First-principles data

crystal, space group, case, theory, remark, result, expt.
CsCl-type RhMn, -, +1.6% biaxial strain in the (110) plane, DFT-HSE06, -, lowest optical phonon at the zone centre (negative if imaginary) 198.1 cm⁻¹, -
CuNa4RbO2Se, P4/mmm, -, DFT-PBEsol, -, elastic constant C13 14.61 GPa; elastic constant C33 90.95 GPa; elastic constant C44 7.68 GPa; Poisson's ratio (Hill average) 0.297; longitudinal speed of sound in a polycrystal 4.268 km/s; transverse speed of sound in a polycrystal 2.292 km/s, -
PuCl3, P63/m, -, DFT-r2SCAN, doubtful, calculated band gap 0.00 eV, -
ScCuO2 (scandium copper oxide), C2/m, -, DFT-r2SCAN, -, volume 12.7 Å³ per atom, "ScCuO2 (P63/mmc): volume 12.77 Å³/atom (50 K, diffraction)"
ScGa2Al2N5 (scandium gallium aluminum nitride), R3m, -1% biaxial strain in the (0001) plane, DFT-r2SCAN, -, lowest optical phonon at the zone centre (negative if imaginary) 59.68 cm⁻¹, -
NbTi3N4 (niobium titanium nitride), Pmmm, on the lattice of HfTi3N4, DFT-PBEsol, -, calculated band gap 0.00 eV, -
VPd2Zn intermetallic, Fmmm, -, PET-OMat-S (machine-learned potential), -, elastic Debye temperature 361.0 K, -
Hf2GaN, P63/mmc, -, PET-OMAD-S (machine-learned potential), without LO-TO splitting, top optical phonon 535 cm⁻¹, -
Ca2NiPd intermetallic, Fm-3m, -, PBEsol+DMFT, -, largest lasting moment of a d shell in the paramagnet 0.102 μB; largest instantaneous moment of a d shell 0.848 μB; mass enhancement of the quasiparticles 1.212, -
VMg3Se4 (vanadium magnesium selenide), P-43m, -, PET-OMat-S (machine-learned potential), -, energy of formation -0.88 eV per atom, -
Al2Sn4O11 (aluminum tin oxide), P-1, -, rVV10, -, shear modulus (Hill average) 59.82 GPa; Young's modulus (Hill average) 155.8 GPa; highest zone-centre vibration of the computed cell 974.5 cm⁻¹; Poisson's ratio (Hill average) 0.302, -
BaPbI (barium lead iodide), R-3m, +1% uniaxial strain along [11-20], r2SCAN+D3(BJ), -, "energy relative to the unstrained cell 0.322 meV/atom; uniaxial stress, positive in tension 0.236 GPa", -
TaYN2O, Pmc2_1, -, DFT-PBEsol, -, volume 12.4 Å³ per atom, -
BiLu2PO8, C2, -, DFT-r2SCAN, -, mean distance from the P site to its 6 nearest neighbours 2.002 Å, -
Pd4Mg3In5 intermetallic, P-43m, -, DFT-PBEsol, -, volume 20.9 Å³ per atom, -
TiGe, Cmcm, -, DFT-r2SCAN, -, density 5.585 g/cm³; mean distance to the nearest neighbour 2.620 Å; lattice constant a 3.605 Å; lattice constant b 6.241 Å; lattice constant c 6.369 Å; mean distance from the Ti site to its 10 nearest neighbours 2.930 Å, "TiGe (orthorhombic, Pmm2): density 5.86 g/cm³"